Calculated properties

HSE06+D3, Reuss's bound, as under hydrostatic pressure gives rhombohedral bismuth triselenide [R-3m] a bulk modulus K of 44 GPa. In the lab, Bi2Se3 (R-3m) shows a bulk modulus of 53 GPa (rhombohedral tetradymite, 300 K, high-pressure powder XRD).
vdW-DF-cx gives TbB<sub>4</sub> (terbium tetraboride) [P4/mbm] a bulk modulus K of 184 GPa. In experiments on it, the bulk modulus is 176.1 GPa (powder, 295 K, diamond-cell XRD to 10 GPa).
revPBE+D3 predicts that rock-salt CsF [Fm-3m] has a bulk modulus K of 19 GPa. In the lab, CsF (Fm-3m) shows a bulk modulus of 25 GPa (295 K, average of room-temperature measurements in Landolt-Börnstein).
HSEsol gives gadolinium orthoferrite (FeGdO3) a bulk modulus K of 205 GPa. Experiment gives it a bulk modulus of 182.9 GPa (orthorhombic perovskite, single crystal, high-pressure single-crystal X-ray diffraction).
HSEsol predicts that hcp yttrium has a bulk modulus K of 43 GPa. When it is measured, the bulk modulus is 41.2 GPa (298 K).
BEEF-vdW predicts that cubic trivanadium silicide has a bulk modulus K of 198 GPa. In the lab, it shows a bulk modulus of 177 GPa.
r2SCAN+D3 predicts that CoCO<sub>3</sub> (cobalt(II) carbonate) [R-3c] (remark: D3 may have made this false) has a bulk modulus K of 140 GPa. Experimentally, CoCO3 (R-3c) has a bulk modulus of 125 GPa.
vdW-DF2 gives L12 FeNi<sub>3</sub> a bulk modulus K of 157 GPa.
vdW-DF3-opt2 predicts that SrGeO3 [Pm-3m] has a bulk modulus K of 174 GPa. In experiments on SrGeO3 (Pm-3m), the bulk modulus is 203 GPa (powder, synchrotron X-ray diffraction at 22-55 GPa).
revPBE gives Nb (niobium metal) [Im-3m] a bulk modulus K of 166 GPa. In experiments on Nb (Im-3m), the bulk modulus is 170.2 GPa (298 K, isothermal).
r2SCAN+D3 gives TbIG (terbium iron garnet) a bulk modulus K of 171 GPa.
optB88-vdW gives tetragonal TlInSe2 [I4/mcm] a bulk modulus K of 28 GPa.